DFT results

* Pr2MnN2Cl2 (I4/mmm): GGA-PBEsol density of states within about 0.2 eV of the Fermi energy 2.328 states/eV per atom, spin polarization near EF 82.04 %, max. atomic spin moment ms 2.457 μB
* spinel magnesium gallium oxide (Fd-3m, No. 227), biaxially strained by -3% in the (001) plane: GGA-PBEsol electron effective mass m* 0.29 m0
* GeSiO4 (Cc, No. 9), biaxially strained by -1% in the (100) plane: HSE06@PBE computed Eg 6.6 eV
* CuSbCl4 (P2/m): vdW-DF2 (remark: without LO-TO splitting) highest phonon wavenumber at q = 0 (without LO–TO splitting) 253 1/cm
* Sc3AlN4 (R-3m, No. 166): r²SCAN V/N 11 Å³ per atom
* ZrCo6Si6 (P6/mmm): GFN1-xTB (tight binding) shear modulus (VRH average) 67.35 GPa, E_Hill 179.1 GPa, c11 212.9 GPa, c12 134.1 GPa, c13 116.6 GPa, c33 499.1 GPa
* Cs3Cl2Br (Immm), -3.6% uniaxial strain along [100]: GGA-PBEsol unit cell dimension a 4.764 angstrom, lattice parameter b 7.023 angstrom, unit-cell parameter c 15.22 angstrom, crystal density 3.584 g/cm³, mean nearest-neighbour (NN) spacing 3.441 angstrom, shortest Br–neighbor distance in the first coordination shell 3.511 angstrom
* CrGaO3 (R32, No. 155), biaxially strained by +1.5% in the (0001) plane: GGA-PBEsol unit cell dimension a 5.072 angstrom, unit-cell parameter c 13.14 angstrom, crystal density 5.779 g/cm³, mean nearest-neighbour (NN) spacing 1.960 angstrom, shortest O–neighbor distance in the first coordination shell 1.951 angstrom, longest O bond length in the first coordination shell 2.073 angstrom
* TiVMoC2 (R3m, No. 160): PET-OMAD-S (machine-learned potential) K0 229 GPa
* LiTlBr2 (P4/mmm, No. 123): PET-OMAD-S (machine-learned potential) lowest zone-center optical phonon frequency (negative if imaginary) -159.6 1/cm
* ZrMoN2 (R-3m, No. 166): MACE-MPA-0 (machine-learned potential) K0 225 GPa
* BaMnO3 (barium manganese trioxide) (P6_3cm, No. 185), [0001] axis strained uniaxially by -0.5%: GGA-PBEsol unit cell dimension a 9.837 angstrom, unit-cell parameter c 4.868 angstrom, crystal density 5.868 g/cm³, mean nearest-neighbour (NN) spacing 2.074 angstrom, shortest Ba–neighbor distance in the first coordination shell 2.783 angstrom, longest Ba bond length in the first coordination shell 2.870 angstrom [measured: unstrained BaMnO3 (P63cm): a = 9.847, c = 4.808 Å (diffraction); unstrained BaMnO3 (β, hexagonal, P63/mmc): density 6.11 g/cm³ (X-ray density)]